Calculated properties

LiMn$_2$(PO$_4$)$_2$ (#5) was studied in r2SCAN+U, where its volume equals 13 Å³ per atom.
BaSrCeFeO$_6$ (#119) was studied in DFT-r2SCAN, where its maximum magnetic moment on an individual atom equals 3.08 μB, its μ$_{0M}$ equals 0.00 T and its min(E$_{non}$-FM) − E$_{FM}$ equals -10 meV per magnetic atom.
RbMn$_2$Be$_2$P$_3$ (#99) was studied in r2SCAN+rVV10, where its enthalpy of formation equals -0.5 eV atom⁻¹.
Within DFT-HSE06, ordered K$_{0.5}$Li$_{0.5}$F (#129) is found to have a theoretical band-gap energy of 8.9 eV.
Experimentally, NiFe2O4 (inverse spinel, Fd-3m) has an ordered moment of 4.86 μB (for Fe, tetrahedral A site, neutron diffraction). NiFe$_2$O$_4$ (#2) was studied in r2SCAN+U, where its maximum magnetic moment on an individual atom equals 4.04 μB and its min(E$_{non}$-FM) − E$_{FM}$ equals -166.1 meV per magnetic atom.
Within r2SCAN+rVV10, Hf3N2 (P-3m1) is found to have a density of 13.64 g cm⁻³, an E$_{hull}$ (compound itself excluded from the hull) of 98 meV per atom, a cohesive energy of 7.51 eV atom⁻¹ and a DOS(E$_F$) of 0.49 per eV per atom.
BaYMn$_2$O$_6$ (#51) was studied in DFT-PBE, where its maximum magnetic moment on an individual atom equals 2.78 μB, its μ$_{0M}$ equals 0.00 T, its absolute spin polarisation at the Fermi level equals 0.0 % and its min(E$_{non}$-FM) − E$_{FM}$ equals -8 meV per magnetic atom.
Within r2SCAN+rVV10, HfTi2N3Cl3 (Aea2) (no spin) is found to have a volume of 19 Å³ per atom.
In experiments on SrLuCuS3 (Cmcm), the volume is 21.15 Å³/atom (298 K, diffraction). Within DFT-PBE, SrLuCuS$_3$ (#63) is found to have a volume of 21 Å³ per atom.
PdBrF (#156) was studied in DFT-r2SCAN, where its enthalpy of formation equals -0.9 eV atom⁻¹.
monoclinic CoMoO5P (No. 15) was studied in r2SCAN+U, where its volume equals 12 Å³ per atom.
Experiment gives ZrSnSe3 (Pnma) a band gap of 1.07 eV (orthorhombic needle-like phase, powder, diffuse reflectance). Within HSE06+D3, ZrSnSe$_3$ (#62) is found to have a theoretical E$_g$ (direct) of 1.02 eV, a density of 5.88 g cm⁻³ and an E$_{hull}$ (compound itself excluded from the hull) of 10 meV per atom.
Within DFT-r2SCAN, WRe$_2$B (#62) is found to have a B$_0$ of 373 GPa.
Within HSEsol, AgAlP$_2$Se$_6$ (#5) is found to have a theoretical E$_g$ (direct) of 2.33 eV, a density of 4.69 g cm⁻³ and an E$_{hull}$ (compound itself excluded from the hull) of -46 meV per atom.
Li$_2$MnTeO$_6$ (#163) was studied in DFT-PBE, where its enthalpy of formation equals -1.6 eV atom⁻¹.
Within r2SCAN+rVV10, FeZrCl$_6$ (#163) is found to have a theoretical band-gap energy of 1.1 eV.
Within DFT-PBE, Lu$_2$O$_2$Te (#139) is found to have a density of 9.17 g cm⁻³, an E$_{hull}$ (compound itself excluded from the hull) of -49 meV per atom and a cohesive energy of 6.24 eV atom⁻¹.
NdAgTe2 (P-3m1) was studied in HSEsol (remark: 4f moments left out), where its magnetic moment equals 0.0 μB/atom.
Within DFT-r2SCAN, tetragonal HgSnTe4Tl2 (No. 121) is found to have a r2SCAN electronic dielectric constant of 13.74.
AcOF (R-3m) was studied in an optimally tuned hybrid (PBE-based, with a spin-orbit correction), where its theoretical E$_g$^dir − E$_g$ (optimally tuned hybrid) equals 0.54 eV.
tetragonal HoNi2Si2 (No. 139) was studied in DFT-r2SCAN (remark: 4f moments left out), where its magnetic moment equals 0.0 μB/atom.
Within r2SCAN+rVV10, Cs$_3$CoFeO$_5$ (#160) is found to have a magnetic moment of 0.0 μB/atom.
PdSO$_4$ (#229) was studied in DFT-r2SCAN, where its enthalpy of formation equals -1.0 eV atom⁻¹.
Sr$_2$GaMoO$_6$ (#148) was studied in DFT-r2SCAN, where its enthalpy of formation equals -2.6 eV atom⁻¹.
K$_2$CuBi (#63) was studied in DFT-r2SCAN, where its density equals 4.27 g cm⁻³, its E$_{hull}$ (compound itself excluded from the hull) equals 71 meV per atom and its cohesive energy equals 2.28 eV atom⁻¹.
When Na2Cu4S3 (C2/m) is measured, the volume is 16.50 Å³/atom (diffraction). Na$_2$Cu$_4$S$_3$ (#12) was studied in DFT-PBE, where its volume equals 17 Å³ per atom.
Sc5Pt2In4 (Pbam) was studied in DFT-r2SCAN, where its enthalpy of formation equals -0.9 eV atom⁻¹.
Within DFT-r2SCAN, CrBeSi (#43) (NM calculation) is found to have a volume of 11 Å³ per atom.
BaZrF6 (Cmcm) was studied in DFT-PBE, where its enthalpy of formation equals -3.8 eV atom⁻¹.
Within r2SCAN+U, Na$_2$MoF$_6$ (#12) is found to have a volume of 19 Å³ per atom.
Nd$_2$Th$_3$O$_9$ (#119) was studied in DFT-HSE06 (remark: 4f levels left out), where its theoretical E$_g$ (direct) equals 4.33 eV.
Co$_2$PdNb$_4$Se$_{12}$ (#12) was studied in r2SCAN+rVV10, where its ratio of Se(p) PDOS to total DOS at E$_F$ equals 39 %.